crystal, space group, case, method, shear modulus [GPa], modulus of elasticity in tension [GPa], measured
monoclinic CN₃OsRe, P2₁, -, r2SCAN meta-GGA, 237, 588, -
monoclinic Li₂V₃O₅ (lithium vanadium oxide), C2/m, -, r2SCAN+U, 104, 253, -
orthorhombic intermetallic Co₃Ni₄, Cmcm, -, r2SCAN meta-GGA, 97, 255, -
orthorhombic FePd₂Ge₃ (iron palladium germanide), Pnma, -, GGA-PBEsol, 56, 150, -
YAl(BO3)2, P63/m, -, r2SCAN meta-GGA, 72, 190, -
pyrophanite (MnO₃Ti), -, -, r2SCAN+U, 69, 183, -
tetragonal MnNbN (manganese niobium nitride), P4/nmm, -, GGA-PBEsol, 152, 387, -
Y7NiB13, P-6, -, r2SCAN meta-GGA, 113, 272, -
orthorhombic Zr₃Nb₂Ge₃ (zirconium niobium germanide), Cmcm, -, r2SCAN meta-GGA, 71, 184, -
tetragonal intermetallic Pt₂CoGa, I4/mmm, -, r2SCAN meta-GGA, 81, 216, -
cubic intermetallic MgNi₂Al, Fm3̄m, -, GGA-PBEsol, 56.6, 149, -
rhombohedral Sr₇Sc₆ZrO₁₈ (strontium scandium zirconium oxide), R3̄, -, r2SCAN meta-GGA, 24, 67, -
ilmenite-type CuO₃V, R3̄, -, r2SCAN+U+rVV10, 36.4, 101, -
tetragonal intermetallic Mn₃Co, P4/mmm, -, r2SCAN meta-GGA, 72, 176, -
antiperovskite InNNi₃, -, -, r2SCAN meta-GGA, 72, 194, -
PtTi4N3, R-3m, -, r2SCAN meta-GGA, 114.6, 299, -
monoclinic SrC₂ (strontium carbide), P2, -, GGA-PBEsol, 20, 53, -
monoclinic Ca₃ZnCoO₆ (calcium zinc cobalt oxide), C2/c, -, r2SCAN+U, 63, 162, -
ZrTiMn2Ge2, Amm2, -, r2SCAN meta-GGA, 77, 187, -
tetragonal HgCdS₂ (mercury cadmium sulfide), P4̄m2, -, r2SCAN+rVV10, 14, 40, -
tetragonal ErCrCoSi₂ (erbium chromium cobalt silicide), P4/nmm, -, GGA-PBEsol, 75, 193, -
Ti3CoOs, I4mm, -, GGA-PBEsol, 91, 237, -
LaAlO3, P21/m, -, r2SCAN meta-GGA, 61, 157, -
rocksalt SnTe, Fm3̄m, -, r2SCAN+rVV10, 32, 78, "shear modulus 20.8 GPa (isotropic average of measured elastic constants), Young's modulus 51.2 GPa (ultrasonic pulse echo)"
hexagonal ScNbN₂ (scandium niobium nitride), P6₃/mmc, no spin, r2SCAN meta-GGA, 203, 491, -
orthorhombic AsSbTe₂Zr₂, Pmmn, -, r2SCAN meta-GGA, 57, 139, -
tetragonal FeMoO₄ (iron molybdenum oxide), I4₁md, -, r2SCAN+U, 95, 247, -
rhombohedral AsISr₂, R3̄m, -, r2SCAN meta-GGA, 18, 46, -
tetragonal intermetallic Li₂NiPt₆Ga₃, I4/mmm, -, GGA-PBEsol, 70, 187, -
trigonal intermetallic Sc₂Pd₃PtGa₂, P3m1, -, r2SCAN meta-GGA, 36.8, 101, -
CaCO3, P-1, -, r2SCAN meta-GGA, 29, 77, "CaCO3 (calcite, R-3c): shear modulus 32 GPa (298 K, polycrystalline average), Young's modulus 84.3 GPa"
Ca2SiO4, P4/mmm, -, r2SCAN meta-GGA, 117, 288, Ca2SiO4 (phase not stated): Young's modulus 140 GPa